First-principles data

orthorhombic Cd₃MgS₂Se₂ (Cmm2, #35), copper-for-magnesium substitution (Cu(Mg)), 1/4 substitution; r2SCAN; cell length a 8.376 Å; lattice constant b 8.391 Å; lattice constant c 5.928 Å; mean dopant-site bond length (CN = 4) 2.369 Å; change in average atomic volume -1.483 %
WMoS2Se2 (P-6m2); PBE+D3(BJ); cell length a 3.211 Å; lattice constant c 12.46 Å
ZnSiO3 (Cm); PBEsol; cell length a 11.96 Å; lattice constant b 2.805 Å; lattice constant c 6.196 Å
wurtzite AlAs (P63mc); PBEsol; cell length a 4.011 Å; lattice constant c 6.582 Å
monoclinic GeCSi₆ (Cm, #8); r2SCAN; cell length a 12.21 Å; lattice constant b 3.659 Å; lattice constant c 6.417 Å; mass density 2.977 g/cm^3; mean nearest-neighbour (NN) spacing 2.149 Å; cell angle beta (conventional cell) 100.1 deg
monoclinic BiSbO4 (C2/c); PBE; cell length a 12.16 Å; lattice constant b 4.971 Å; lattice constant c 5.645 Å; cell angle beta (conventional cell) 103.6 deg; vs experimental value: b = 4.878 Å (single crystal, single-crystal XRD, on the paper's own axes)
tetragonal FePtPd₂Ni₄ (P4mm, #99), aluminum-for-platinum substitution (Al(Pt)), 1/4 substitution; r2SCAN; cell length a 3.723 Å; lattice constant c 7.184 Å; mean dopant-site bond length (CN = 12) 2.609 Å; change in average atomic volume -0.747 %
orthorhombic SbP (Aem2, #39); PBE+D3(BJ); cell length a 4.754 Å; lattice constant b 3.827 Å; lattice constant c 10.57 Å; mass density 5.276 g/cm^3; mean nearest-neighbour (NN) spacing 2.466 Å; average interlayer distance d 5.283 Å
monoclinic Ga₄Al₃Sb₇ (Cm, #8), silicon-for-gallium substitution (Si(Ga)) (site 3 of 4), 1/12 substitution; r2SCAN; cell length a 7.555 Å; lattice constant b 4.373 Å; lattice constant c 24.90 Å; mean dopant-site bond length (CN = 4) 2.650 Å; change in average atomic volume 0.471 %
Hf2ZrTi2N5 (R3m), Sn substituting for Zr, 1 in 4; LDA; cell length a 3.097 Å; lattice constant c 37.96 Å; mean dopant-site bond length (CN = 6) 2.251 Å; change in average atomic volume 0.826 %
trigonal WSi₃C₄ (P3m1, #156); PBE; cell length a 3.104 Å; lattice constant c 10.67 Å; mass density 5.895 g/cm^3; mean nearest-neighbour (NN) spacing 1.913 Å; shortest interatomic contact 1.891 Å
InGaAl2O6 (R3), W substituting for In, 1 in 4; PBE; cell length a 5.070 Å; lattice constant c 13.49 Å; mean dopant-site bond length (CN = 6) 2.127 Å; change in average atomic volume 0.018 %
Ba4Sr, (100) film, about 11 Å thick ({210} on the underlying cubic axes); PBEsol; cell length a 4.852 Å; lattice constant b 10.82 Å; mean nearest-neighbour (NN) spacing 4.136 Å; distance between the outermost atomic planes 9.635 Å
PtPdSi2 (Pmc21), under +2.4% of biaxial strain in the (010) plane (on the ordered crystal's own axes); PBEsol; cell length a 3.616 Å; lattice constant b 5.865 Å; lattice constant c 5.680 Å
tetragonal W₂B (I4/mcm, #140), vanadium-for-tungsten substitution, 1/16 substitution; r2SCAN; cell length a 5.548 Å; lattice constant c 4.740 Å; mean dopant-site bond length (CN = 15) 2.734 Å; change in average atomic volume -0.869 %
PdNiGe2 (Pmc21); r2SCAN; cell length a 3.502 Å; lattice constant b 6.071 Å; lattice constant c 5.535 Å; mass density 8.759 g/cm^3; mean nearest-neighbour (NN) spacing 2.396 Å; shortest interatomic contact 2.370 Å
tetragonal ordered Sn₀.₂₅Ge₀.₆₂₅Si₀.₁₂₅ (I-4, #82), aluminum-for-silicon substitution (Al(Si)), 1/4 substitution; PBEsol; cell length a 5.867 Å; lattice constant c 11.74 Å; mean dopant-site bond length (CN = 4) 2.470 Å; change in average atomic volume 0.529 %
monoclinic Y₂TaNbO₈ (C2, #5), aluminum-for-yttrium substitution (Al(Y)) (site 1 of 2), 1/4 substitution; PBE; cell length a 6.832 Å; lattice constant b 11.20 Å; lattice constant c 5.019 Å; mean dopant-site bond length (CN = 8) 2.456 Å; change in average atomic volume -1.281 %
HfTa2Nb2C5 (Cm), N substituting for C (next to 3 Nb and 3 Ta), 1 in 15; r2SCAN; cell length a 5.515 Å; lattice constant b 3.184 Å; lattice constant c 13.11 Å; mean dopant-site bond length (CN = 6) 2.311 Å; change in average atomic volume -0.125 %
tetragonal BaSrTi₂O₆ (P4/mmm, #123); PBEsol; cell length a 5.576 Å; lattice constant c 3.936 Å; mass density 5.654 g/cm^3; mean nearest-neighbour (NN) spacing 2.131 Å; mean Sr–neighbor distance (12 nearest neighbors) 2.771 Å
trigonal Se (P3₁21, #152), silicon on a lattice site (Si(Se)), 1/27 substitution; PBE+D3(BJ); cell length a 4.022 Å; lattice constant c 5.054 Å; mean dopant-site bond length (CN = 2) 2.424 Å; change in average atomic volume -3.368 %
MnP-type NiGe; PBE; cell length a 5.398 Å; lattice constant b 3.484 Å; lattice constant c 5.845 Å; mass density 7.935 g/cm^3; mean nearest-neighbour (NN) spacing 2.355 Å; shortest interatomic contact 2.355 Å; vs experimental value: a = 5.381, b = 3.428, c = 5.811 Å (on the paper's own axes)
tetragonal La₆In₂CO (P4/mmm, #123); PBE; cell length a 5.171 Å; lattice constant c 10.35 Å
trigonal ordered ZrSe₀.₅Te₁.₅ (P3m1, #156), niobium-for-zirconium substitution (Nb(Zr)) (next to 6 Te), dopant: Nb, 12.5%; PBE+D3(BJ); cell length a 3.783 Å; lattice constant c 13.31 Å; mean dopant-site bond length (CN = 6) 2.818 Å; change in average atomic volume -2.163 %
Bi2Te3 (R-3m), Pb substituting for Bi, 7.14% Pb; PBE+D3(BJ); cell length a 4.374 Å; lattice constant c 30.38 Å; mean dopant-site bond length (CN = 6) 3.199 Å; change in average atomic volume -0.209 %
trigonal TiSnS₄ (P3m1, #156), vanadium-for-titanium substitution, 1/4 substitution; PBE+D3(BJ); cell length a 3.518 Å; lattice constant c 11.45 Å; mean dopant-site bond length (CN = 6) 2.414 Å; change in average atomic volume -0.953 %
trigonal Y₃Sc₂InN₆ (P3m1, #156), titanium-for-scandium substitution (Ti(Sc)) (site 1 of 2), dopant: Ti, 16.7%; PBE; cell length a 3.356 Å; lattice constant c 16.25 Å; mean dopant-site bond length (CN = 6) 2.234 Å; change in average atomic volume -1.222 %
Ga3AsSb2 (I-4m2); PBEsol; cell length a 4.227 Å; lattice constant c 17.84 Å
tetragonal Ba₂YCu₃O₈ (P4/mmm, #123); r2SCAN; cell length a 3.881 Å; lattice constant c 11.42 Å
tetragonal CsBr (I4/mmm, #139), sulfur-for-bromine substitution (S(Br)), (001)-oriented, in-plane biaxial strain of -1.5%, 1 of 16 sites doped; PBE; cell length a 5.145 Å; lattice constant c 7.423 Å; mean dopant-site bond length (CN = 6) 3.627 Å; change in average atomic volume -0.123 %
Heusler Co2MnSi (Fm-3m), Sn substituting for Si, 1 in 8; PBEsol; cell length a 5.606 Å; mean dopant-site bond length (CN = 8) 2.520 Å; change in average atomic volume 2.485 %
hexagonal CuO (P6₃mc, #186), nitrogen-for-oxygen substitution (N(O)), 1/18 substitution; PBEsol; cell length a 3.074 Å; lattice constant c 5.349 Å; mean dopant-site bond length (CN = 4) 1.830 Å; change in average atomic volume -0.236 %